PtRhNiAl3 (P4mm) | HISS | density of states within about 0.4 eV of the Fermi level 0.244 states/eV per atom
ordered Hf0.25Ti0.75S2 (C2/m) | DFT (r2SCAN) | mean distance from the S site to its 3 nearest neighbours 2.450 Å
B5Al3PSb7 (Pmm2) | PET-OMAD-S (machine-learned potential) | shear modulus (Hill average) 44.17 GPa | Young's modulus (Hill average) 111.9 GPa | Poisson's ratio (Hill average) 0.267 | Vickers hardness (empirical estimate) 6.670 GPa | longitudinal speed of sound in a polycrystal 5.211 km/s | transverse speed of sound in a polycrystal 2.938 km/s
TaAu5 (P-62m) | PET-OMat-S (machine-learned potential) | volume 17.7 Å³/atom
InAl5AsSb5 (P3m1) | AM05 (remark: doubtful: it includes the strain energy of another functional's geometry) | formation energy -0.10 eV/atom
Na2FeBr4 (Cmmm), ↑↑ spin arrangement | DFT (r2SCAN) | net magnetic moment 0.57 μB/atom
CsSrH3 (Pm-3m) | DFT (r2SCAN) | volume 22.9 Å³/atom
RhSbS (Pmn2_1) | rSCAN (remark: doubtful: the gap is so narrow that the bands may be crossed or inverted) | calculated band gap 0.07 eV
Ni2Pd8Ga (C2/m) | DFT (PBEsol) | density 11.36 g/cm³ | mean distance to the nearest neighbour 2.612 Å | lattice constant a 13.60 Å | lattice constant b 3.868 Å | lattice constant c 5.995 Å | β of the conventional cell 105.6 °
ordered Rb1.5K0.5MgPb (Pm) | MGGAC | calculated smallest direct gap 0.829 eV
Cd3HfSe2Br6 (P2_1/c) | DFT (PBEsol) | calculated band gap 2.31 eV
AgF, 2D sheet, both in-plane lattice constants changed by -1% | DFT (r2SCAN) | energy relative to the unstrained cell 1.651 meV/atom | mean in-plane stress, positive in tension -0.636 N/m
HgGeH6 (Fm-3m) | r²SCAN+D3(BJ) | calculated band gap 0.00 eV
HfWO4 (P4/nmm), +1% biaxial strain in the (001) plane | DFT (r2SCAN) | density of states within about 0.4 eV of the Fermi level 0.660 states/eV per atom | energy relative to the unstrained cell 4.025 meV/atom | mean in-plane stress, positive in tension 6.833 GPa
In4Al3P5As2 (R3m), ε_[11-20] = +2%, uniaxial | DFT (r2SCAN) | volume 24.3 Å³/atom
Co3Pt4Cu5 (P3m1), ε_[11-20] = +1.5%, uniaxial | hybrid DFT (HSE06) | net magnetic moment 0.56 μB/atom
MnCuGa2 (P4/mmm) | MACE-MPA-0 (machine-learned potential) (remark: without LO-TO splitting) | highest zone-center phonon frequency 204 cm-1
Na2NiSnO4 (P2/m), spins 120° spiral | PBEsol+U | net magnetic moment 0.00 μB/atom
scheelite-type BaWO4 (I41/a), +4.5% shear strain between [001] and [110] | hybrid DFT (HSE06) | mean distance to the nearest neighbour 1.936 Å | shortest distance from W to its first shell of neighbours 1.782 Å | longest distance from W to its first shell of neighbours 1.785 Å
BaCuSeF (P4/nmm) | r²SCAN+D3(BJ) | calculated smallest direct gap 1.729 eV; vs experimental value: band gap 3.0 eV (298 K, bulk sample, undoped)
BeCdPb2As4 (I-4) | PET-OMAD-S (machine-learned potential) | bulk modulus 51 GPa
β-TeO2 (Pbca), -4.5% biaxial strain in the (001) plane, other dimensions held | HSE06+D3 | calculated band gap 3.19 eV; vs experimental value: unstrained TeO2 (Pbca): optical gap 3.7 eV (optical absorption)
Cu4In2Al2S6TeSe (P1), at 2 GPa | GLLB-SC | calculated smallest direct gap 1.997 eV
ZrTa5C4 (P3m1) | DFT (LDA) | density of states within about 0.2 eV of the Fermi level 0.544 states/eV per atom
Cs2CaZn2S4 (C2/m), +2% [010] uniaxial strain, lateral dimensions fixed | r²SCAN+D3(BJ)-ATM | calculated band gap 3.12 eV
Ga2AlNSb2 (P3m1) | DFT (r2SCAN) | volume 22.9 Å³/atom
RbMgBiCl6 (P312), under 3 GPa pressure | r²SCAN0 | calculated smallest direct gap 5.949 eV | median energy of the optical transitions 11.16 eV
CeFe2Zn3 (P6/mmm) | DFT (LDA) | net magnetic moment 0.00 μB/atom
Cd2ZnWO6 (P21/c), +4.5% shear strain between [001] and [010] | DFT (r2SCAN) | hole mass (harmonic mean over directions) 0.747 m_e | energy relative to the unstrained cell 4.552 meV/atom | shear stress 2.809 GPa
Si-III, ε_[001] = +1.2%, uniaxial | PET-MAD-S 1.6 (machine-learned potential) | volume 18.5 Å³/atom; vs experimental value: unstrained Si (Ia-3): volume 18.26 Å³/atom (diffraction)
Sc4AsTeSe3 (P-1), P-1 ordering, 44% unlike pairs | DFT (r2SCAN) | calculated band gap 0.00 eV
NiAg6Al (P4/mmm) | DFT (PBEsol) | density of states within about 0.2 eV of the Fermi level 0.428 states/eV per atom | shear modulus (Hill average) 35.93 GPa | Young's modulus (Hill average) 98.61 GPa | elastic constant C11 150.7 GPa | elastic constant C12 121.3 GPa | elastic constant C13 114.0 GPa